DFT results

Calculations on Zr10Cu4InGa (Cmmm) with r2SCAN yield a ΔEf of -0.21 eV/atom.

Calculations on Hg2Zn6SeSTe6 (Cm) with r2SCAN yield a cell volume per atom of 28.3 Å³/atom.

Experimentally, undoped CuSiO3 (dehydrated dioptase, R-3) has a band gap of 3.52 eV (powder, 300 K, UV-VIS reflectance). Calculations on Bi substituting for Si in CuSiO3 (Pmma) (1 in 6) with r2SCAN (remark: not the ground state) yield a calculated widest DOS gap near the Fermi level EF of 1.637 eV and a calculated energy separation between the highest filled and lowest empty states of 0.231 eV.

Calculations on Ta2WMn(110) (Fm-3m) (slab thickness = 11.1 Å) with r2SCAN (remark: doubtful) yield a surface energy σ of 2.67 J m-2.

With r2SCAN+rVV10, we obtain for the (100) surface of BaCoSi (P4/nmm) (7.8 Å film) (remark: doubtful: it includes the strain energy of another functional's geometry) a surface energy σ of 1.08 J m-2.

With r2SCAN, we obtain for Ca3Pd2Au(110) (P4/mmm) (slab thickness = 4.9 Å) an average nearest-neighbour interatomic distance of 2.828 angstrom, a slab thickness between the outermost nuclei of 2.774 angstrom and a closest atom–atom distance of 2.796 angstrom.

Experiment gives H2CdO2 (P-3m1) a band gap of 4.45 eV (nanostructure, 40 nm, optical absorption). Calculations on Ag_Cd in gamma-H2CdO2 (1-in-6 replacement) with r2SCAN yield a calculated widest DOS gap near the Fermi level EF of 0.796 eV and a calculated energy separation between the highest filled and lowest empty states of 0.788 eV.

With HISS, we obtain for Mg2Zn3SSe4(100) (Imm2) (slab thickness = 8.0 Å) a conduction band minimum below the vacuum level of 3.22 eV.

Calculations on Rb2VF2Br4 (I4/mmm) with MACE-MPA-0 (machine-learned potential) yield a cell volume per atom of 32.9 Å³/atom.

Experiment gives HfGeO4 (I41/a) a bulk modulus of 242 GPa. Calculations on hafnium germanate (P4/nbm) with PBEsol yield a bulk modulus B of 241 GPa.

With MS1, we obtain for a sheet of Sb2SeTe2 (P-1) (1 monolayer) (remark: doubtful: it includes the strain energy of another functional's geometry) a ΔEf of -0.14 eV/atom.

Calculations on Fe2PtPd(110) (P4/mmm) (slab thickness = 7.6 Å) with r2SCAN yield a WF of 4.72 eV.

With HSE03, we obtain for the (110) surface of CoPtZn2 (Fm-3m) (8.3 Å film) a magnetization M of 0.43 Bohr magnetons per atom.

With r2SCAN, we obtain for As_O (2-fold site) in Ba5V5O14 (P-3m1) (1-in-14 replacement) an energy of substitution of 4.36 eV.

Calculations on rhombohedral perovskite barium cerate(11-20) (slab thickness = 12.5 Å) with PBEsol yield an IP of 5.00 eV.

With LDA, we obtain for ordered AlP0.2Sb0.8 (R3m) (remark: doubtful: the gap is so narrow that the bands may be inverted) an effective mass of electrons of 0.13 m0.

With PBEsol, we obtain for Fe4CoGa(101) (P4/mmm) (slab thickness = 10.8 Å) a D(E) averaged from about 0.2 eV below to about 0.2 eV above EF of 0.831 states/eV per atom, a spin polarization P close to the Fermi level of -45.42 % and a maximum local spin moment of 2.892 μB.

Calculations on KNaGe2As2 (P3m1) with PBEsol yield a C13 of 18.71 GPa, a C33 of 51.80 GPa, a C44 of 18.03 GPa, a VRH Poisson's ratio of 0.238, a vL (polycrystal) of 4.083 km/s and a polycrystalline shear wave velocity of 2.393 km/s.

Calculations on In4Se3S (P-3m1) with r2SCAN+D3(BJ) yield a unit-cell parameter a of 3.985 angstrom and a cell parameter along the c axis of 33.55 angstrom.

With r2SCAN, we obtain for the (100) surface of YAu2Ga2 (I4/mmm) (7.9 Å film) a D(E) averaged from about 0.2 eV below to about 0.2 eV above EF of 0.562 states/eV per atom.

Calculations on Hg substituting for Zn in Sr3Cu2Zn2Sb4 (P-3m1) (1 in 6) with HSE06 yield a calculated energy separation between the highest filled and lowest empty states of 0.000 eV.

With rVV10, we obtain for In3Ga3SeTe5 (Cm) a calculated widest DOS gap near the Fermi level EF of 0.250 eV and a calculated energy separation between the highest filled and lowest empty states of 0.250 eV.

Calculations on a (100) film of MnAu3 (thickness: approx. 8 Å) with r2SCAN (remark: doubtful) yield a D(E) averaged from about 0.2 eV below to about 0.2 eV above EF of 0.411 states/eV per atom.

Calculations on CrAs2 (Pnn2) with PBEsol yield a maximum local spin moment of 2.106 μB.